C5H7BrO2Pd (P-1): calculated and measured properties

### Volume
| source | value | notes |
|---|---|---|
| lab | 11.34 Å³/atom | 100 K, diffraction |
| r2SCAN+rVV10 | 10.88 Å³/atom | calculated |